In experiments on MgPd (Pm-3m), the volume is 15.78 Å³/atom (diffraction). At the DFT (r2SCAN) level, MgPd (space group P4/mmm) shows an average volume per atom of 15.7 Å³/atom.

At the DFT (r2SCAN) level, ScGa₃O₆ (space group P2/m) shows a magnetic moment per atom of 0.00 Bohr magnetons per atom.

At the DFT (r2SCAN) level, Mn2Cu3Al (space group R-3m) shows a magnetic moment per atom of 0.00 Bohr magnetons per atom.

According to DFT (r2SCAN), MgZn₃Se₄ (space group P4̄3m) has a magnetic moment per atom of 0.00 Bohr magnetons per atom.

According to r2SCAN+rVV10, InGa₃Sb₄ (space group P4̄2₁m) has an average volume per atom of 29.9 Å³/atom.

At the r2SCAN+rVV10 level, HgZnAs₄ (space group P4₁) shows a theoretical density of 6.31 g/cm³, an energy above the lowest-energy combination of other phases of 42 meV/atom and a cohesive energy of the solid of 2.50 eV per atom.

At the DFT-PBEsol level, Ti₅Cu₈Ga₃ (space group Pm3̄m) shows a mean linear thermal expansion coefficient at 300 K (full QHA, PBEsol) of 14.3 ×10⁻⁶ K⁻¹ and a fraction of the positive expansion contribution compensated by NTE modes (mode Grüneisen parameter γi < 0) at 300 K, calculated with PBEsol of 0.00 %.

At the r2SCAN+rVV10 level, LaNbS₃ (space group Pnma) shows a magnetic moment per atom of 0.00 Bohr magnetons per atom.

At the PBEsol+DMFT at 600 K with a fixed double counting, paramagnetic level, FeCo₂Sn₃ (space group Cmmm) (double counting: fixed, bands: pbesol, kelvin: 600) shows a DMFT spectral gap in the paramagnetic state of 0.0 eV, an effective mass enhancement from dynamical mean-field theory of 3.29, a DMFT electronic specific heat coefficient per formula unit of 107.5 mJ/(mol K²), a maximum single-axis long-lived local moment of the paramagnetic phase from DMFT of 1.91 μ_B and a largest instantaneous local magnetic moment along one axis from DMFT of 2.32 μ_B.

At the DFT (r2SCAN) level, GaNbWO₆ (space group Pbcn) shows a theoretical density of 7.55 g/cm³, an energy above the lowest-energy combination of other phases of 105 meV/atom, a cohesive energy of the solid of 6.12 eV per atom and a DOS(EF) of 0.14 per eV per atom.

At the DFT (r2SCAN) level, Mn3Ru3Sn2 (space group P-6m2) shows a net magnetization μ₀M with unconstrained spin directions of 0.19 T and an energy of the FM state above the lowest magnetic order (collinear or noncollinear) of 84 meV per magnetic atom.

At the DFT (r2SCAN) level, Ga₂SiO₅ (space group Cc) (non-spin-polarized) shows a formation energy per atom of -2.38 eV per atom.

According to DFT (r2SCAN), the bismuth(III) phosphate (101̄1) surface (space group P31m) (remark: perhaps lowered by a distortion) has a surface formation energy of 0.22 J/m2.

According to r2SCAN+rVV10, SnIrS4 (space group C2/m) has an average volume per atom of 20.1 Å³/atom.

According to r2SCAN+rVV10, TiO₂(CO₂) (space group R3̄m) has an average volume per atom of 13.3 Å³/atom.

According to DFT (r2SCAN), NiPt (space group R3̄m) has a bulk modulus of 222 GPa.